At the hybrid DFT (HSE06) level, Pb4GeSe3Te2 in R-3m, rhombohedral (in the Pb4SnSe3Te2 lattice) shows a CBM effective mass of 0.17 m₀.

According to PET-MAD-S 1.6 (machine-learned potential), GaInCd2Pt4 in P4/mmm, tetragonal has an elastic stiffness coefficient c44 of 53.11 GPa, a VRH Poisson's ratio of 0.373, a longitudinal sound velocity v_l (polycrystalline) of 3.645 km/s, a polycrystalline transverse sound velocity of 1.640 km/s and a θ_D from the mean sound velocity of 215.7 K.

According to DFT (r2SCAN), CoRbO6I in P312, trigonal has a net magnetic moment μ of 0.11 μB per atom.

At the hybrid DFT (HSE06) level, CoRhSr2Si2 in P-4m2, tetragonal (under biaxial strain of +3.6% in the (001) plane) shows a density of electronic states g(E) within roughly 0.2 eV on either side of the Fermi level of 0.373 states/eV per atom.

According to hybrid DFT (HSE06), ZnHg2Cd3Se6 in P3m1, trigonal has a theoretical E_gap of 0.73 eV.

At the PET-OMat-S+D3(BJ) (machine-learned potential) level, C20H12N4S4 in C2/c (at 2 GPa) shows a volume of 9.9 Å3/atom. As measured, C20H12N4S4 (C2/c) at ambient pressure has a volume of 11.37 Å³/atom (293 K, diffraction).

According to rev-vdW-DF2, V2SnS5Te in P3m1, trigonal has an enthalpy of formation of -0.58 eV/atom.

According to mBEEF, Ti3Fe4Si in Im-3m, cubic (at 5 GPa) has a volume of 11.6 Å3/atom.

At the N12-SX level, BiAl2Rb2AsH2 in Pm, monoclinic (uniaxial strain ε = -2.4% along [010]) shows a theoretical min. direct gap of 2.051 eV.

According to HSE06+D3, Pt2ZrSSe5 in Cm, monoclinic has a mean distance d_avg of the 6 nearest atoms from the Zr site of 2.636 Å.

According to LAK, Zr7HfC4N in R3m, rhombohedral has a density of electronic states g(E) within roughly 0.4 eV on either side of the Fermi level of 0.342 states/eV per atom.

According to BEEF-vdW, KHgN3O6 in R3 has a volume of 16.0 Å3/atom.